DFT results

Ga2TeS (#186), pressure: 2 GPa; PET-OMat-S+D3(BJ) (machine-learned potential); volume: 24.2 Å³/atom
YC (Cmcm); MACE-MPA-0 (machine-learned potential) (remark: without LO-TO splitting); highest zone-center phonon frequency: 636 cm-1
B6P2AsSb3 (#156), (10-10) in-plane biaxial strain of -0.8%; HSE06 hybrid DFT; volume: 14.8 Å³/atom
RuCoNiAl3 (#99), (110) in-plane biaxial strain of +1%; rMS-RPBEl; volume: 12.5 Å³/atom
Ta2O5 (C2/m), -2% biaxial strain in the (100) plane; r2SCAN meta-GGA; volume: 17.0 Å³/atom; vs lab value: unstrained Ta2O5 (Pmmm): volume 12.73 Å³/atom (diffraction)
Zn3TeN4 (I-42m); DFT-LDA; calculated band gap: 0.52 eV
AgBC4N4 (P-43m); HSE06+BSE; binding energy of the lowest direct exciton: 1.861 eV; energy of the lowest bright exciton: 4.325 eV; refractive index at 589 nm with excitons: 1.679
CaRe2O8 (#164); rVV10; bulk modulus: 25 GPa
Y6Co4NiPd (#139); mBEEF; density of states within about 0.4 eV of the Fermi level: 0.498 states/eV per atom; spin polarisation near the Fermi level: 11.45 %; largest spin moment on one atom: 1.446 μB
CaSn2Br6 (#166); DFT-LDA; volume: 30.6 Å³/atom
In2NP (#156), (0001) in-plane biaxial strain of -1.5%; GGA-PBEsol; volume: 19.7 Å³/atom
AgAlSiTe4 (#82); GGA-PBEsol; elastic constant C13: 27.28 GPa; elastic constant C33: 50.93 GPa; elastic constant C44: 26.40 GPa; Poisson's ratio (Hill average): 0.261; longitudinal speed of sound in a polycrystal: 3.321 km/s; transverse speed of sound in a polycrystal: 1.887 km/s